Calculations on B2 AuY with r²SCAN yield an enthalpy of formation of -0.92 eV per atom.

Calculations on C14 Os2Sc with B3LYP yield a mean atomic volume of 16.9 Å^3/atom.

With BEEF-vdW, we obtain for zinc-blende beryllium telluride a C33 of 97.2 GPa, a C44 of 48.6 GPa and a C66 of 48.6 GPa.

In the lab, YTiO3 (Pnma) shows a band gap of 1.0 eV (Mott gap, approximate). With PBE, we obtain for perovskite YTiO3 [Pnma] a calculated band gap of 0.00 eV.

With vdW-DF-cx, we obtain for CdI2-type manganese(II) iodide a mean atomic volume of 32.3 Å^3/atom.

Experiment gives AsSeI (P21/c) a volume of 30.09 Å³/atom (diffraction). Calculations on AsSeI [P2_1/c] with AM05 yield a mean atomic volume of 54.4 Å^3/atom.

Calculations on IrEuGe3 [I4mm] with r²SCAN+D3 yield a Eu spin moment of 6.75 μB.

Experiment gives HgSO4 (Pmn21) a = 6.572, b = 4.778, c = 4.812 Å (diffraction, on the paper's own axes). Calculations on HgSO4 (mercuric sulfate) [Pmn2_1] with HSE06+D3 yield a cell length a of 6.572 Å, a cell parameter along the b axis of 4.776 Å and a unit-cell parameter c of 4.829 Å.

Measurements on Zr3Al (Pm-3m) find a Young's modulus of 135 GPa (L1_2). Calculations on Zr3Al [Pm-3m] with revPBE yield an isotropic shear modulus of 54.2 GPa, a polycrystalline Young's modulus E of 137 GPa, an orientation-averaged Poisson's ratio of 0.263, a C11 of 143 GPa, a C12 of 72.8 GPa and a C13 of 72.8 GPa.

Calculations on Mn3O4 (manganese(II,III) oxide) [I4_1/amd] with HSE06 yield a top Γ-point phonon frequency ν_max with the long-range dipole-dipole (LO-TO) correction of 724 cm⁻¹.

In the lab, BiAgP2S6 (P-1) shows a band gap of 1.7 eV (powder, 295 K, diffuse reflectance). Calculations on BiAgP2S6 [P-1] with LAK yield a calculated direct band gap of 1.91 eV.

When Cu (Fm-3m) is measured, the shear modulus is 44.1 GPa (polycrystal, 298 K, annealed), the Young's modulus is 125 GPa (annealed), the Poisson's ratio is 0.35 (298 K), the C11 is 168 GPa (single crystal, 300 K) and the C12 is 122 GPa (cubic, 298 K). Calculations on Cu (copper) [Fm-3m] with MS2 yield an isotropic shear modulus of 61.4 GPa, a polycrystalline Young's modulus E of 164 GPa, an orientation-averaged Poisson's ratio of 0.337, a C11 of 210 GPa, a C12 of 147 GPa and a C13 of 147 GPa.

Experimentally, YAlO3 (P63/mmc) has a volume of 12.34 Å³/atom (diffraction). With r²SCAN, we obtain for YAP (yttrium orthoaluminate) a mean atomic volume of 10.2 Å^3/atom.

With rVV10, we obtain for K3Mo10O30 [C2/m] a net magnetization of 0.00 μ_B/atom.

Measurements on CuGaTe2 (I-42d) find a formation enthalpy of -168.2 kJ/mol. Calculations on chalcopyrite CuGaTe2 [I-42d] with r²SCAN yield an enthalpy of formation of -0.34 eV per atom.

Calculations on TmFeO3 [Pnma] with HSEsol (remark: 4f levels left out) yield a calculated direct band gap of 3.54 eV.

In experiments on GaCd2AgS4 (Pmn21), the band gap is 2.28 eV (single crystal, 297 K, optical absorption edge). With DD-r²SCANH with spin-orbit coupling, we obtain for wurtz-stannite GaCd2AgS4 (at the r2SCAN geometry) a calculated direct band gap of 2.67 eV.

Experiment gives RbBH4 (Fm-3m) a bulk modulus of 14.5 GPa. Calculations on cubic rubidium borohydride [F-43m] with MS2 yield a bulk modulus K of 14 GPa.

In the lab, Sb2Se3 (Pnma) shows a smallest direct gap of 1.17 eV (orthorhombic, 298 K). Calculations on orthorhombic antimony selenide [Pnma] with rVV10 yield a calculated direct band gap of 0.76 eV.

Experimentally, CdO (Fm-3m) has a zone-centre LO phonon of 527 cm⁻¹ (cubic). With rVV10, we obtain for monteponite (cadmium oxide) (remark: the same as its TO mode, since it is a metal in this method) a LO phonon frequency at Γ of 239 cm⁻¹.

In experiments on CuGeO3 (Pmma), a = 8.475, b = 2.943, c = 4.802 Å (on the paper's own axes). With BLYP, we obtain for orthorhombic CuGeO3 [Pmma] (remark: it relaxed far from the starting structure) a cell length a of 10.131 Å, a cell parameter along the b axis of 3.012 Å and a unit-cell parameter c of 6.238 Å.

Calculations on beta-Mo2Bi2O9 with PBE (remark: the highest polar mode's) yield a TO(Γ) frequency of 898 cm⁻¹.

As measured, BeSe (F-43m) has a smallest direct gap of 5.5 eV (zincblende, direct gap at zone centre). Calculations on B3 beryllium selenide with PBEsol yield a calculated direct band gap of 4.28 eV.

In experiments on FeSe (P4/nmm), the Debye temperature is 223 K (in the orthorhombic phase below about 90 K, from the low-temperature heat capacity, on a single crystal). With vdW-DF2, we obtain for beta-iron selenide [P4/nmm] a longitudinal sound speed cl of 2.88 km/s, a shear wave velocity of 1.72 km/s and a Debye temperature (ΘD) of 184 K.